First-principles data

A (-111) slab of GeMn5 in P-1 was studied in r²SCAN, where its E_vac − EF equals 4.40 eV.
A (11-24) slab of EuSiZn in P63/mmc was studied in r²SCAN, where its E_vac − EF equals 3.50 eV.
Within r²SCAN, a (110) slab of FeGa2Mn in Pmmm is found to have an E_vac − EF of 4.51 eV.
Within r2SCAN+rVV10, a (010) slab of AsSZr in Immm is found to have an E_vac − EF of 4.90 eV.
A (131) slab of CaNi3Zn2 in Cmmm (spin-restricted) was studied in r²SCAN, where its E_vac − EF equals 3.80 eV.
The (105) surface of Ti5TaOs4 in P4/mmm was studied in r²SCAN, where its E_vac − EF equals 4.65 eV.
Within r2SCAN+rVV10, a (010) slab of Se6Sn5 in C2/m is found to have an E_vac − EF of 4.78 eV.
A (110) slab of L10 GaTi was studied in r²SCAN, where its E_vac − EF equals 4.09 eV.
The (131) surface of BaPtAs2 in Cmcm was studied in r2SCAN+rVV10, where its E_vac − EF equals 3.65 eV.
Within r2SCAN+rVV10, the (105) surface of La2SnSe in I41/amd is found to have an E_vac − EF of 3.26 eV.
Within r²SCAN, a (210) slab of rocksalt indium monophosphide is found to have an E_vac − EF of 4.66 eV. Experiment gives InP (zincblende, F-43m) a work function of 4.65 eV (5e+15 carriers per cm³, 300 K, n-type, photoemission).
A (11-20) slab of Fe5Ge in P-3m1 was studied in r²SCAN, where its E_vac − EF equals 4.70 eV.
The (10-13) surface of ZrPdPb in P63/mmc was studied in r²SCAN, where its E_vac − EF equals 3.86 eV.
Within r²SCAN, a (31-1) slab of CoS4Ti2 in C2/m is found to have an E_vac − EF of 4.92 eV.
Within r²SCAN, the (210) surface of NiAl3 in Pnma (no spin) is found to have an E_vac − EF of 4.20 eV.
A (312) slab of Au2Y5 in C2/c was studied in r²SCAN, where its E_vac − EF equals 3.19 eV.
A (10-11) slab of Li6Pd2Si in R-3m was studied in r²SCAN, where its E_vac − EF equals 2.96 eV.
Within r2SCAN+rVV10, a (001) slab of titanium tritelluride (TiTe3) in P21/m is found to have an E_vac − EF of 4.83 eV.
A (001) slab of Ge2La3Ni2 in Immm (spin-restricted) was studied in PBEsol, where its E_vac − EF equals 2.58 eV.
A (100) slab of FeSi-type manganese silicide was studied in r²SCAN, where its E_vac − EF equals 4.37 eV.
The (110) surface of LiMn2O4 in I41/amd was studied in r²SCAN, where its E_vac − EF equals 4.59 eV. In the lab, LiMn2O4 (spinel, Fd-3m) shows a work function of 6.2 eV.
Within r²SCAN, a (001) slab of B27-titanium monoboride is found to have an E_vac − EF of 3.52 eV.
Within r²SCAN, the (010) surface of MnFe4Ga in P-1 is found to have an E_vac − EF of 4.08 eV.
Within r²SCAN, a (001) slab of Ge2Mn2Tb in I4/mmm is found to have an E_vac − EF of 3.12 eV.
The (112) surface of BaNiZn2 in Cmcm (no spin) was studied in r²SCAN, where its E_vac − EF equals 2.61 eV.
Within PBEsol, a (1-10) slab of TiV5 in P-1 is found to have an E_vac − EF of 4.25 eV.
A (130) slab of S2Sc4Si in Cmcm was studied in r²SCAN, where its E_vac − EF equals 3.43 eV.
A (010) slab of GaOZr3 in Cmcm was studied in r²SCAN, where its E_vac − EF equals 3.51 eV.
A (112) slab of Ge2Pr3Si2 in Immm was studied in r²SCAN, where its E_vac − EF equals 3.45 eV.
A (012) slab of In3Mg5 in Fmmm was studied in r²SCAN, where its E_vac − EF equals 3.74 eV.
Within r²SCAN, a (111) slab of cubic Laves phase LaOs2 is found to have an E_vac − EF of 2.35 eV.
Within r²SCAN, a (112) slab of AlFe2Mn in I4/mmm is found to have an E_vac − EF of 4.65 eV.